SevenNet-l3i5 (machine-learned potential) gives CoPt in P-3m1 (remark: doubtful: it relaxed to a cell whose proportions differ from the given one's by over 8%) a volume of 14.0 Å³/atom. In the lab, CoPt (P4/mmm) shows a volume of 13.34 Å³/atom (diffraction).

PBEsol gives BaYLiTe₃ in Cmcm a transverse speed of sound in a polycrystal of 1.892 km/s and an elastic Debye temperature of 199.6 K.

SCAN+rVV10 predicts that V3B4 in Immm (+3% shear strain between [001] and [010]) has a density of states within about 0.2 eV of the Fermi level of 0.390 states/eV per atom.

r²SCAN gives MnAc2O4 in I4/mmm a density of states within about 0.2 eV of the Fermi level of 0.095 states/eV per atom, a spin polarisation near the Fermi level of 26.91 % and a largest spin moment on one atom of 4.298 μB.